Computed values

MS2 gives the (010) surface plane of Sb4SeTe5 (C2/m, #12) (t_film = 8.5 Å) (remark: doubtful: it includes the strain energy of another functional's geometry) a surface energy σ of 0.32 J m-2.

GGA-PBEsol gives the (11-20) surface plane of Ti2CO (R-3m, #166) (t_film = 6.0 Å) an avg. NN distance r_NN of 2.025 Å, a vertical distance between the film's topmost and bottommost nuclei of 4.601 Å and a smallest interatomic separation of 1.989 Å.

GGA-PBE predicts that a neutral Ag vacancy (site 2 of 3) in Ag3Cu3Sn2 (Pm) (32-atom cell) has a N(E) within ~0.4 eV of E_F of 0.281 states/eV per atom.

GGA-PBE predicts that In3NAsSb (P3m1) (remark: without LO-TO splitting) has a highest optical phonon frequency at Γ of 462 cm⁻¹.

r2SCAN+rVV10 predicts that an ultrathin sheet of Bi2SSeTe (R3m, #160) (3L) has a calculated minimum direct band gap of 0.301 eV.

GGA-PBE gives the (100) surface of Ge5Si (I-4m2) (6.1 Å film, hydrogen-capped) a slab thickness between the outermost non-H nuclei of 3.981 Å and a minimum pair distance r_min (H atoms omitted) of 2.413 Å.

AM05 gives a neutral Vac_Nb center in Nb2CAs MAX phase (P6_3/mmc, #194) (simulation box of 32 atoms) a N(E) within ~0.4 eV of E_F of 0.297 states/eV per atom.

PET-MAD-S 1.6 (machine-learned potential) gives the (11-20) surface plane of WMoN (R3m, #160) (t_film = 7.2 Å) a surface energy σ of 3.35 J m-2.

SCAN gives a neutral Vac_C center (next to 5 Nb and 1 Ta) in TaNb2C3 (I4/mmm, #139) (simulation box of 30 atoms) a N(E) within ~0.4 eV of E_F of 0.357 states/eV per atom.

optB88-vdW gives Bi substituting for Sb in AuSb2 (Pa-3) (1 in 16) (remark: doubtful: it includes the strain energy of another functional's geometry) a substitutional energy of 0.04 eV.

GGA-PBEsol gives a neutral Al interstitial in GaAlAs2 (P3m1) (under -0.8% of biaxial strain in the (0001) plane, 36-atom cell, from the pure elements) a formation enthalpy of 1.94 eV.

PET-OMat-S (machine-learned potential) predicts that Pt4SiGe3 (Pm, #6) has a bulk elastic modulus of 149 GPa.

HSE06 gives a sheet of Sb2Te3 (R-3m) (1 layer) an electron affinity (EA) of 4.08 eV.

GGA-PBEsol gives the (110) surface plane of rock-salt ScBi (Fm-3m, #225) (t_film = 12.6 Å) a surface energy σ of 1.03 J m-2.

HSE06@PBE gives InGaAlP3 (P3m1, #156) a calculated minimum direct band gap of 1.778 eV.

LDA gives Co3S4 (Fd-3m) a N(E) within ~0.4 eV of E_F of 0.671 states/eV per atom.

BLYP predicts that a Mo_Ta center in TaNbO5 (Pmc2_1, #26) (substitution level 1/4) has a cell spin magnetic moment of 0.937 μ_B and a max. atomic spin moment m_s of 0.490 μ_B.

PW91 gives CaCu5-type SrCu5 (remark: doubtful: it includes the strain energy of another functional's geometry) a ΔE_f of -0.07 eV atom⁻¹.

PW91 predicts that Fe3Ni2 (P4/mmm, #123) has a N(E) within ~0.4 eV of E_F of 0.741 states/eV per atom, a DOS spin polarization near E_F of -46.91 % and a max. atomic spin moment m_s of 2.661 μ_B. As measured, Fe0.6Ni0.4 (alloy, Fm-3m) has an ordered moment of 2.44 μB (polycrystal, for Fe, 298 K, disordered, neutron scattering).

GGA-PBE gives the (100) surface plane of TiMo (Cmmm, #65) (t_film = 11.1 Å) a N(E) within ~0.2 eV of E_F of 1.377 states/eV per atom.

PET-OMat-S (machine-learned potential) gives the (11-20) surface plane of PdNi (P-6m2, #187) (t_film = 4.1 Å) a surface energy σ of 1.66 J m-2.

HSE06 predicts that the (100) surface of Si3Ge2Sn (Imm2) (6.1 Å film, hydrogen-capped) has a calculated minimum direct band gap of 1.793 eV.

GGA-PBE gives InScO3 (R3c, #161) a ΔE_f of -2.51 eV atom⁻¹.

GGA-PBEsol predicts that BiSbAsPO10 (P1) has a mixing energy relative to BiSbAs2O10 and BiSbP2O10 in the P-1 structure of 5.585 meV per atom.

GGA-PBE gives Co8IrAg2Cu (Pm) (remark: doubtful: it includes the strain energy of another functional's geometry) a mixing energy relative to Co9Ag2Cu and Ir9Ag2Cu in the Pm structure of -1.921 meV per atom.

WC predicts that the (111) surface plane of Ge-I (hydrogen-terminated film, 16.4 Å thick) (remark: doubtful: it includes the strain energy of another functional's geometry) has a γ (relative to bulk and molecular H2) of 0.338 J m-2.

revPBE predicts that MgSiO3 (C2/m, #12) (remark: doubtful: it includes the strain energy of another functional's geometry) has a ΔE_f of -2.54 eV atom⁻¹. As measured, MgSiO3 (I) has a formation enthalpy of -1548.9 kJ/mol (298.15 K, HF solution calorimetry).

LDA predicts that the (110) surface plane of zinc-blende GaP (t_film = 21.1 Å) has an IP of 5.40 eV. Experimentally, the (110) surface of GaP (F-43m) has an ionisation energy of 6.01 eV ((110) face).

MACE-MPA-0 (machine-learned potential) gives FeSe (P6_3/mmc, #194) a mean atomic volume of 16.0 Å3/atom. In the lab, it shows a volume of 17.02 Å³/atom (diffraction).

GGA-PBE predicts that the (110) surface of RuNiGe2 (P4/mmm) (8.5 Å film) has a WF of 4.59 eV.

SevenNet-0 (machine-learned potential) predicts that the (110) surface plane of face-centered cubic Rh (t_film = 8.0 Å) has a surface energy σ of 1.98 J m-2.

GGA-PBEsol gives a N_O center (next to 1 Mo) in WMoO6 (P4/n, #85) (doped with 8.33% nitrogen) a cell spin magnetic moment of 0.997 μ_B and a max. atomic spin moment m_s of 0.308 μ_B.